DFT results

crystal; space group; system; functional; remark; average volume per atom [Å^3/atom]; measured
TiPdZnAl; F-43m; -; rev-vdW-DF2; -; 15.1; -
Ir2CoNi; C2/m; -0.75% uniaxial deformation along [100]; MACE-MPA-0 (machine-learned potential); -; 12.9; -
ordered Cs3TeSe0.5S0.5; P3; -; r2SCAN+SOC; -; 47.8; -
NaSr2LaS4; P2/m; -; MS0; -; 26.5; -
germanium disulfide; Fdd2; -; PET-OMAD-S (machine-learned potential); -; 27.5; volume = 24.82 Å³/atom (diffraction)
copper(I) dicyanamide; Cmcm; biaxially strained by +1% in the (010) plane; rVV10; doubtful: it relaxed to a cell whose proportions differ from the given one's by over 8%; 13.5; -
Bi7AsS12; Pm; -; r2SCAN+D3(BJ); -; 24.7; -
K2PbHfTe4; P2/m; -; DFT-r2SCAN; -; 35.3; -
CaMg2Sb2; P-3m1; +1% uniaxial strain along [11-20]; SG4; -; 27.9; unstrained CaMg2Sb2 (P-3m1): volume = 28.51 Å³/atom (diffraction)
ordered Ge0.25Si0.75; P-4m2; +1.6% uniaxial deformation along [100]; PET-MAD-S 1.6 (machine-learned potential); -; 20.9; -
AuCoP; F-43m; -; rev-vdW-DF2; -; 14.8; -
aluminum monoxycarbide; I-42d; -; rMS-RPBEl; -; 11.4; -
AgInGeSe4; I-4; +1.5% uniaxial deformation along [001]; DFT (LDA); -; 24.8; -
LaVO4; I41/a; -; DFT-HSE06; -; 13.4; LaVO4 (P21/c): volume = 13.90 Å³/atom (293 K, diffraction)
mercuric fluoride; Pnma; -; r2SCAN+SOC; -; 12.9; HgF2 (Fm-3m): volume = 14.17 Å³/atom (diffraction)
Ti3In; I4/mmm; +1% uniaxial deformation along [001]; DFT (LDA); -; 16.9; -
HfZr2MoN4; P3m1; -; DFT-r2SCAN; -; 11.4; -
LaV2Si2C; P4/mmm; -; DFT-r2SCAN; -; 15.4; -
Pt4GaSi; P4/mmm; -; WC; -; 15.8; -
ordered Sc0.25Al0.75N; Pm; -; DFT-r2SCAN; -; 11.3; -
Sc3Cu3SiGe2; P-62m; -; PET-OMat-S (machine-learned potential); -; 16.1; -
SnCuP; P-62m; -; DFT (LDA); -; 17.0; -
LaPt2Cu2; P4/mmm; -; HISS; -; 18.7; -
In3BP4; Pmm2; -; PET-OMAD-S (machine-learned potential); -; 21.2; -